- LaMgRu (P-62m): r²SCAN DOS(EF) 0.68 per eV per atom
- La2VN2 (C2/m, No. 12): r²SCAN DOS(EF) 0.56 per eV per atom
- V5P2N (Pbam, No. 55): r²SCAN plasma frequency 1.88 eV, rms band velocity at the Fermi level 1.78 ×10⁵ m/s, electrical resistivity times electron MFP 26.5 ×10⁻¹⁶ Ω m², minimum plasma frequency 1.54 eV, largest principal plasma frequency 2.13 eV, product of resistivity and electron mean free path along the most favourable axis 20.7 ×10⁻¹⁶ Ω m²
- TiIr4Zn2Sn (P4/mmm, No. 123): r²SCAN electric field gradient (EFG) Vzz at titanium nuclei -0.80 ×10²¹ V/m², η of the EFG at Ti 0.00, magnitude of the Ti quadrupole coupling constant 4.77 MHz, highest Ti NQR frequency 1.02 MHz, electric field gradient (EFG) Vzz at tin nuclei -2.99 ×10²¹ V/m², η of the EFG at Sn 0.00
- La3Au8Al3 (C2/m): r²SCAN elastic modulus c44 31.6 GPa, elastic modulus c55 24.4 GPa, elastic modulus c66 45.4 GPa, elastic modulus c15 1.7 GPa, elastic modulus c25 -5.2 GPa, elastic modulus c35 0.8 GPa
- Rb3Y2PuTe6 (C2/m, No. 12): r2SCAN+rVV10 n(Te 5s) per atom summed over filled states 1.7, band center ε_5s − E_VBM of occupied Te states -10.19 eV, n(Te 5p) per atom summed over filled states 4.8, band center ε_5p − E_VBM of occupied Te states -1.83 eV
- K4PbF6 (R-3c, No. 167): r²SCAN incompressibility 26 GPa
- Na3Mg2RhO6 (C2/m, No. 12): r²SCAN hull distance 0.0 meV/atom, cohesive energy of the solid 4.35 eV atom⁻¹, theoretical density 4.13 g/cm^3
- Ti4NiAu (P4/mmm): r²SCAN mean Bader effective charge QB of Ti 0.69 e, mean Bader effective charge QB of Ni -1.46 e, mean Bader effective charge QB of Au -1.30 e
- In2S3 (Cc, No. 9): r2SCAN+rVV10 volume 26 Å3/atom [experiment: In2S3 (R-3c): volume = 21.83 Å³/atom (diffraction)]
- KMnCrCl5 (C2/c): r2SCAN+U+rVV10 electric field gradient (EFG) Vzz at potassium nuclei 1.32 ×10²¹ V/m², η of the EFG at K 0.69, magnitude of the K quadrupole coupling constant 1.92 MHz, highest K NQR frequency 1.03 MHz, electric field gradient (EFG) Vzz at manganese nuclei 2.53 ×10²¹ V/m², η of the EFG at Mn 0.83
- BaSrCa2Sb2O (I4mm, No. 107): r2SCAN+rVV10 incompressibility 46 GPa
- Ca2RhIrO6 (C2/m, No. 12): r²SCAN total magnetic moment per atom 0.2 μB/atom
- ordered ScGa1.5Al1.5 (Pmmm, No. 47): r²SCAN optical dielectric constant (real part, 633 nm) 11, imaginary part of the dielectric constant at a wavelength of 633 nm 39
- MnMoF6 (R-3, No. 148): r2SCAN+U ⟨V_Bader⟩(Mn) 9.9 Å3, ⟨V_Bader⟩(Mo) 10.5 Å3, ⟨V_Bader⟩(F) 15.3 Å3
- Hf2Pd8P (Immm, No. 71): r²SCAN density of states at the Fermi level with spin-orbit coupling 0.25 per eV per atom
- rocksalt YSb (Fm-3m, No. 225): r2SCAN+rVV10 volume-specific absorption cross-section σ_abs/V of a small sphere in H₂O (400–700 nm) 13 μm²/μm³, volume-specific absorption cross-section σ_abs/V of a small sphere in H₂O (700–1350 nm) 4.4 μm²/μm³
- BaAgCrTe3 (P21/m, No. 11): r2SCAN+rVV10 shifted to the HSE06 gap calculated absorption onset relative to the band gap 0.34 eV, direct absorption onset at α = 10 μm⁻¹ 1.49 eV, direct absorption coefficient at 589 nm 20 per μm, theoretical maximum power conversion efficiency of a 0.5 μm thick solar cell from direct absorption 16.1 %
- PtC8H12S4 (P-1): HSE calculated minimum vertical gap between the valence and conduction bands 0.67 eV, calculated band-gap energy (incl. SOC) 0.69 eV, calculated direct gap Eg,dir with spin-orbit coupling included 0.69 eV
- In5Al (I4/mcm): r²SCAN volume-specific absorption cross-section σ_abs/V of a small sphere in H₂O (400–700 nm) 4.4 μm²/μm³, volume-specific absorption cross-section σ_abs/V of a small sphere in H₂O (700–1350 nm) 1.2 μm²/μm³
- SrHfO3 (Cmcm, No. 63): r2SCAN+SOC SOC-corrected r2SCAN band gap 4.54 eV [experiment: SrHfO3 (cubic perovskite, Pm-3m): band gap = 6.1 eV]
- AlPO4 tridymite (P63mc, No. 186): r²SCAN hole effective mass mh* in the (001) plane 2.5 m₀, hole eff. mass (c direction) 2.3 m₀
- CrPtZn2 (Fm-3m, No. 225): r²SCAN max. atomic-sphere spin moment ms 3.50 μ_B
- La6CuTe2 (P-62m): r2SCAN+rVV10 nearest-neighbour La–Cu distance 2.98 Å, nearest-neighbour La–Te distance 3.34 Å